First-principles data

| crystal | symmetry | theory | remark | formation energy [eV/atom] | experimental value |
|---|---|---|---|---|---|
| ε-dititanium nitride | - | SevenNet-0 (machine-learned potential) | - | -1.40 | formation enthalpy -397.4 kJ/mol, or -1.373 eV/atom (handbook value quoted as experimental) |
| rhombohedral K2Sn2O3 | R-3m | SevenNet-0+D3(BJ) (machine-learned potential) | - | -1.56 | - |
| W2Mo2S7Se | Pm, monoclinic | MACE-MPA-0 (machine-learned potential) | doubtful: it includes the strain energy of another functional's geometry | -0.79 | - |
| Ge5C7 | Cm, monoclinic | r2SCAN | - | 0.79 | - |
| NiPt3GeSi3 | Pm, monoclinic | PBE | - | -0.57 | - |
| ScTaPbGe3 | C2 | PBE | - | -0.10 | - |
| Cs4Sb3AsP2 | Cm, monoclinic | PBE | - | -0.40 | - |
| Ni4AuCuSn2 | R-3m, rhombohedral | LDA | doubtful: it includes the strain energy of another functional's geometry | -0.14 | - |
| CdZn3Se2Te2 | Cmm2, orthorhombic | PBE+D3(BJ) | - | -0.49 | - |
| Li4La4Si5Ge | Cm, monoclinic | PBEsol | - | -0.66 | - |
| GeSi3C3Sn | P3m1, trigonal | PET-MAD-S 1.6 (machine-learned potential) | - | 0.35 | - |
| hexagonal lanthanum sesquioxide | P-3m1, trigonal | revPBE | doubtful: it includes the strain energy of another functional's geometry | -3.31 | formation enthalpy -1792 kJ/mol, or -3.714 eV/atom (powder, 298.15 K, assessed combustion and solution calorimetry) |